Calculated properties

## Hf2GeSiO8 (Pm), +1.5% shear strain between [001] and [010]
GGA-PBEsol results
total energy per atom referenced to zero strain: 0.930 meV/atom
shear stress σs: 1.894 GPa

## FeB-type TiSi (Pnma), -2.4% strain applied along the [100] axis
WC results
near-Fermi-level density of states (DOS, window half-width ≈ 0.2 eV): 0.284 states/eV per atom

## 4H-SiC, biaxially strained by +4.5% in the (0001) plane
GFN1-xTB (tight binding) results
total energy per atom referenced to zero strain: 64.21 meV/atom
mean in-plane stress σ∥ (positive = tensile): 18.71 GPa

## Al₅NP₄ (Imm2), +1.6% strain applied along the [010] axis
PET-OMAD-S (machine-learned potential) results
total energy per atom referenced to zero strain: 1.907 meV/atom
uniaxial stress (tension positive): 1.639 GPa

## ordered W₀.₅Mo₀.₅S₂ (Pmma), at the lattice parameters of WMoSe₄
rev-vdW-DF2 results
reciprocal of the direction-averaged inverse hole effective mass: 0.779 m_0

## CuAlAsCl (R3m), +2.4% biaxial (0001) strain at constant perpendicular cell length
GGA-PBEsol results
reciprocal of the direction-averaged inverse hole effective mass: 0.353 m_0
total energy per atom referenced to zero strain: 9.668 meV/atom
mean in-plane stress σ∥ (positive = tensile): 3.011 GPa

## TiMo (Pm-3m)
r²SCAN results
bulk modulus B0: 180 GPa

## cubic SrTiO3 (Pm-3m)
B3LYP results
calculated band gap: 3.49 eV
measured: band gap 3.25 eV (perovskite, ellipsometry)

## SnBi (I-4m2)
GGA-PBEsol results
V/N: 30.0 Å^3/atom

## ordered Zr₀.₅Ti₀.₅O₂ (P2₁2₁2), biaxially strained by -1.5% in the (010) plane
GGA-PBE results
V/N: 11.4 Å^3/atom

## Sn3C2Ge (P63mc), -1.5% biaxial strain in the (0001) plane
GGA-PBEsol results
near-Fermi-level density of states (DOS, window half-width ≈ 0.4 eV): 0.269 states/eV per atom
total energy per atom referenced to zero strain: 5.364 meV/atom
mean in-plane stress σ∥ (positive = tensile): -2.209 GPa

## Co₆PtNi (P4/mmm)
DFT-LDA results
magnetization M: 1.34 μB/atom

## ordered In₀.₅Ga₀.₅P₀.₅Sb₀.₅ (R3m)
MACE-MPA-0 (machine-learned potential) results
V/N: 28.0 Å^3/atom

## theta-Al₂O₃, -2% strain applied along the [001] axis
GGA-PBE results
V/N: 9.6 Å^3/atom
measured: unstrained Al2O3 (C2/m): volume 9.37 Å³/atom (diffraction)

## InGa₂P₂As (Imm2), +2.4% strain applied along the [100] axis
GGA-PBEsol results
longest center-to-vertex distance in the Ga coordination polyhedron: 2.442 angstrom
⟨ε⊥⟩: -0.590 %

## HfGeO₄ (Cmmm)
GW (G0W0 from PBE) results
calculated minimum direct band gap: 3.524 eV

## Ca₄NSbBr₂ (I-4m2)
PET-OMAD-S (machine-learned potential) results
V/N: 25.7 Å^3/atom

## GeO₂ (C222₁)
GGA-PBEsol results
longest center-to-vertex distance in the O coordination polyhedron: 1.756 angstrom

## Si2N2O (Cmc21), -4.5% biaxial strain in the (010) plane, other dimensions held
PET-OMat-S (machine-learned potential) results
total energy per atom referenced to zero strain: 51.29 meV/atom
mean in-plane stress σ∥ (positive = tensile): -15.38 GPa

## Sr₃IrCr₂O₉ (C2/c)
PBE+U results
V/N: 12.7 Å^3/atom

## TaNbCN (P-6), +2% strain applied along the [0001] axis
PET-OMat-S (machine-learned potential) results
total energy per atom referenced to zero strain: 7.341 meV/atom
uniaxial stress (tension positive): 9.930 GPa

## Cs₄CrPtF₁₂ (R-3m)
r²SCAN results
calculated band gap: 0.00 eV

## Mg₂WGeO₆ (R3)
revPBE results
remark: doubtful
reciprocal of the direction-averaged inverse hole effective mass: 1.682 m_0

## ordered Ge₀.₅Si₀.₅O₂ (P6₃)
PET-OMAD-S (machine-learned potential) results
V/N: 16.6 Å^3/atom

## MgScAlO4 (R3m), at 4 GPa
PET-OMAD-S (machine-learned potential) results
remark: without LO-TO splitting
ω_max(Γ): 728 cm⁻¹
measured: MgScAlO4 (alloy, R-3m) at ambient pressure: highest zone-centre phonon 840 cm⁻¹ (polarised Raman scattering)

## PbGe₂Te₃ (Immm)
GGA-PBEsol results
V/N: 28.3 Å^3/atom

## InTe (F-43m)
GGA-PBEsol results
V/N: 41.5 Å^3/atom
measured: InTe (Fm-3m): volume 29.22 Å³/atom (diffraction)

## NbW (Cmmm)
WC results
near-Fermi-level density of states (DOS, window half-width ≈ 0.2 eV): 0.647 states/eV per atom
Fermi velocity averaged over the Fermi surface: 7.278 10⁵ m/s

## Zr₂WTaSi₄ (Pm)
DFT-LDA results
near-Fermi-level density of states (DOS, window half-width ≈ 0.2 eV): 0.593 states/eV per atom

## ThRh2 (P63/mmc), at 4.5 GPa
PET-OMat-S (machine-learned potential) results
wavenumber of the lowest-lying optical phonon at the Brillouin zone centre (negative if imaginary): 70.00 cm⁻¹

## WC-type MoC
r²SCAN results
enthalpy of formation: -0.21 eV atom⁻¹
measured: formation enthalpy -8.4 kJ/mol, or -0.0435 eV/atom (simple hexagonal, 298 K)

## ZrV2P12 (C2/c)
GGA-PBE results
calculated E_CBM − E_VBM over the mesh k-points only (may exceed the true Eg, taken as 0 if below 0.1 eV): 0.00 eV